{"formula": "Ca3As2O6", "sg": "P2_1/c", "case": "temperature: 300", "xc": "r²SCAN", "lattice thermal conductivity along [001] at 300 K obtained by solving the BTE with r2SCAN force constants [W/(m·K)]": 1.29}
{"formula": "zinc-blende aluminium nitride", "case": "temperature: 300", "xc": "r²SCAN", "lattice thermal conductivity along [001] at 300 K obtained by solving the BTE with r2SCAN force constants [W/(m·K)]": 312.86, "lab value": "AlN (P63mc): thermal conductivity = 285 W/(m K) (295 K)"}
{"formula": "NaGa3N3H", "sg": "P3m1", "case": "temperature: 300", "xc": "r²SCAN", "lattice thermal conductivity along [001] at 300 K obtained by solving the BTE with r2SCAN force constants [W/(m·K)]": 7.47}
{"formula": "half-Heusler PbPtZr", "case": "temperature: 300", "xc": "r²SCAN", "lattice thermal conductivity along [001] at 300 K obtained by solving the BTE with r2SCAN force constants [W/(m·K)]": 10.84}
{"formula": "MgZnB24C4", "sg": "Imm2", "case": "temperature: 300", "xc": "r²SCAN", "lattice thermal conductivity along [001] at 300 K obtained by solving the BTE with r2SCAN force constants [W/(m·K)]": 22.96, "increase in κL from natural abundance to isotopically pure at 300 K in r2SCAN [%]": 20.9}
{"formula": "gamma-YDS", "sg": "P2_1/c", "case": "temperature: 300", "xc": "r²SCAN", "lattice thermal conductivity along [001] at 300 K obtained by solving the BTE with r2SCAN force constants [W/(m·K)]": 5.87, "lab value": "Y2Si2O7 (C2/m): thermal conductivity = 6.3 W/(m K) (polycrystal, 295 K, steady-state thermoreflectance)"}
{"formula": "SnZnAg2O4", "sg": "P2/m", "case": "temperature: 300, grain: 50", "xc": "r²SCAN", "lattice thermal conductivity along [001] at 300 K obtained by solving the BTE with r2SCAN force constants [W/(m·K)]": 16.06, "proportion of κ_lat remaining with grain-boundary scattering in 50 nm grains at 300 K (r²SCAN meta-GGA) [%]": 47}
{"formula": "Zn6GeO8", "sg": "P-42m", "case": "temperature: 300", "xc": "r²SCAN", "lattice thermal conductivity along [001] at 300 K obtained by solving the BTE with r2SCAN force constants [W/(m·K)]": 15.90, "increase in κL from natural abundance to isotopically pure at 300 K in r2SCAN [%]": 5.4}
{"formula": "GeSiO4", "sg": "Cmmm", "case": "temperature: 300", "xc": "r²SCAN", "lattice thermal conductivity along [001] at 300 K obtained by solving the BTE with r2SCAN force constants [W/(m·K)]": 68.05}
{"formula": "ZrCuSiAs-type ZnLaAsO", "case": "temperature: 300", "xc": "r²SCAN", "lattice thermal conductivity along [001] at 300 K obtained by solving the BTE with r2SCAN force constants [W/(m·K)]": 3.07}
{"formula": "Zn2MgO3", "sg": "Cmc2_1", "case": "temperature: 300", "xc": "r²SCAN", "lattice thermal conductivity along [001] at 300 K obtained by solving the BTE with r2SCAN force constants [W/(m·K)]": 30.26, "increase in κL from natural abundance to isotopically pure at 300 K in r2SCAN [%]": 6.3}
{"formula": "CaMgO2", "sg": "R-3m", "case": "temperature: 300, grain: 20", "xc": "r²SCAN", "lattice thermal conductivity along [001] at 300 K obtained by solving the BTE with r2SCAN force constants [W/(m·K)]": 16.28}
{"formula": "Ga2Cd2TlKRb4Se8", "sg": "P2_1", "case": "temperature: 300", "xc": "r²SCAN", "lattice thermal conductivity along [001] at 300 K obtained by solving the BTE with r2SCAN force constants [W/(m·K)]": 0.32}
{"formula": "CaSiTeO6", "sg": "P312", "case": "temperature: 300", "xc": "r²SCAN", "lattice thermal conductivity along [001] at 300 K obtained by solving the BTE with r2SCAN force constants [W/(m·K)]": 6.02}
{"formula": "dilead trioxide", "sg": "Pnma", "case": "temperature: 300", "xc": "r²SCAN", "lattice thermal conductivity along [001] at 300 K obtained by solving the BTE with r2SCAN force constants [W/(m·K)]": 1.30}
{"formula": "CeBaAs2", "sg": "Fd-3m", "case": "temperature: 300", "xc": "r2SCAN+rVV10", "lattice thermal conductivity along [001] at 300 K obtained by solving the BTE with r2SCAN force constants [W/(m·K)]": 6.91}
{"formula": "ordered Hg0.5Cd0.5Te", "sg": "P3m1", "xc": "r²SCAN", "lattice thermal conductivity along [001] at 300 K obtained by solving the BTE with r2SCAN force constants [W/(m·K)]": 1.09}
{"formula": "Ga2CdSiP4", "sg": "I-4", "case": "temperature: 300", "xc": "r²SCAN", "lattice thermal conductivity along [001] at 300 K obtained by solving the BTE with r2SCAN force constants [W/(m·K)]": 17.80}
{"formula": "GaAgSi2As4", "sg": "I-4", "case": "temperature: 300, grain: 50", "xc": "r²SCAN", "lattice thermal conductivity along [001] at 300 K obtained by solving the BTE with r2SCAN force constants [W/(m·K)]": 8.64, "proportion of κ_lat remaining with grain-boundary scattering in 50 nm grains at 300 K (r²SCAN meta-GGA) [%]": 33}
{"formula": "ScRh(BO3)2", "sg": "R-3", "case": "temperature: 300", "xc": "r²SCAN", "lattice thermal conductivity along [001] at 300 K obtained by solving the BTE with r2SCAN force constants [W/(m·K)]": 20.03, "lattice heat conductivity over linear thermal expansivity (λ_lat/α) at 300 K with the r2SCAN functional [MW/m]": 5.84}
{"formula": "AlHg2CsSe4", "sg": "P3_121", "case": "temperature: 300", "xc": "r²SCAN", "lattice thermal conductivity along [001] at 300 K obtained by solving the BTE with r2SCAN force constants [W/(m·K)]": 0.23}